- trigonal NaInTiF6 (P312, #149): HISS volume 18 Å³/atom
- hexagonal VAuAl (P6_3/mmc, #194): SevenNet-l3i5 (machine-learned potential) (remark: not the ground state) volume 15 Å³/atom
- rhombohedral ordered Mg0.4Cd0.6Te (R-3m, #166): r2SCAN volume 28 Å³/atom
- rhombohedral ordered Ga0.4Al0.6P0.4Sb0.6 (R3m, #160): LDA volume 25 Å³/atom
- tetragonal HfNbZnIn (P4mm, #99): HSE06 volume 19 Å³/atom
- wurtzite GaN: PBEsol volume 11 Å³/atom [expt.: volume = 11.52 Å³/atom (diffraction)]
- Cd2PtO4 (Pbam): HSE06 volume 12 Å³/atom
- tetragonal Pt2CuAl (P4/mmm, #123): PET-OMAD-S (machine-learned potential) volume 14 Å³/atom
- monoclinic BaAgBiTe3 (P2_1/m, #11): r2SCAN volume 35 Å³/atom
- orthorhombic TiMo3 (Immm, #71): PBEsol volume 15 Å³/atom
- tetragonal ScZr3Ga2 (P-4m2, #115): r2SCAN volume 21 Å³/atom
- orthorhombic ordered Al0.5In0.5Pt (Pmm2, #25): HISS volume 18 Å³/atom
- CuNiSn (P42/mmc): PET-OMat-S (machine-learned potential) volume 17 Å³/atom
- Pb2Hg2STe3 (R3m): MACE-MPA-0 (machine-learned potential) volume 39 Å³/atom
- rhombohedral AgTaCl6 (R-3, #148): PBEsol volume 24 Å³/atom
- D022-TiGa3 (I4/mmm, #139): PET-OMAD-S (machine-learned potential) volume 15 Å³/atom [expt.: volume = 15.67 Å³/atom (diffraction)]
- tetragonal TaSb2 (I4/mmm, #139): HSE06 volume 21 Å³/atom
- monoclinic Li3EuBi2S6 (C2/m, #12): r2SCAN volume 22 Å³/atom
- rhombohedral BeZn4S3Se2 (R3m, #160): vdW-DF2 volume 22 Å³/atom
- hexagonal SrGa2P2 (P6_3/mmc, #194): PET-OMAD-S (machine-learned potential) volume 22 Å³/atom
- orthorhombic CaTi2O5 (Pmmn, #59): r2SCAN volume 13 Å³/atom
- tetragonal Si3Ge2Sn (I-4m2, #119): r2SCAN volume 23 Å³/atom
- tetragonal PtSn2 (I4/mcm, #140): r2SCAN+rVV10 volume 21 Å³/atom [expt.: PtSn2 (Fm-3m): volume = 22.25 Å³/atom (diffraction)]
- tetragonal AlB2N3 (I-4m2, #119), at 12 GPa: PET-MAD-S 1.6 (machine-learned potential) volume 7 Å³/atom
- TaNbSi (Fmmm): PBEsol volume 16 Å³/atom
- CaHgF4 (P4/nmm), 2 + 2 superlattice: LDA volume 13 Å³/atom
- monoclinic Ca3ZnO4 (Pm, #6): rigid-ion Morse (force field) volume 16 Å³/atom
- monoclinic LuH2S2Cl (P2_1/m, #11): PBEsol volume 17 Å³/atom
- cubic V6WGe (Pm-3, #200): HSE06 volume 14 Å³/atom
- KLi2F3 (Immm), +1.6% biaxial strain in the (010) plane: HSE06 volume 12 Å³/atom
- monoclinic La3Bi6SbAs2 (C2/m, #12): HSE06 volume 29 Å³/atom
- PdPtNi2GeSi (P4mm): mBEEF volume 13 Å³/atom